DFT results

1. tetragonal CrVMoTaC2 (space group P4mm), uniaxially strained by -1% along [110]: HSE (remark: without LO-TO splitting) top optical phonon 723 cm-1
2. CaP2 (space group P21/m): GGA-PBEsol (remark: without LO-TO splitting) top optical phonon 405 cm-1
3. C40 CrSi2 (space group P6222): PET-MAD-S 1.6 (machine-learned potential) (remark: without LO-TO splitting) top optical phonon 470 cm-1; vs observed: highest zone-centre phonon 456 cm⁻¹ (the highest Raman-active mode, at 295 K, by Raman spectroscopy, on a single crystal)
4. monoclinic Au4Ca2Ba2As3P (space group Cm), pressure: 2 GPa: GGA-PBEsol (remark: without LO-TO splitting) top optical phonon 282 cm-1
5. orthorhombic CuTiB (space group Cmcm), -0.75% equibiaxial strain in (001): MACE-MPA-0 (machine-learned potential) (remark: without LO-TO splitting) top optical phonon 718 cm-1
6. Cd5Se3Te2 (space group R3m), -0.75% uniaxial strain along [0001]: bond-order (force field) (remark: without LO-TO splitting) top optical phonon 218 cm-1
7. hexagonal Mg2Ti (space group P6/mmm): GGA-PBEsol (remark: without LO-TO splitting) top optical phonon 306 cm-1
8. RbLiSnCl6 (space group P312), -1.6% biaxial strain in the (0001) plane: HSE (remark: without LO-TO splitting) top optical phonon 326 cm-1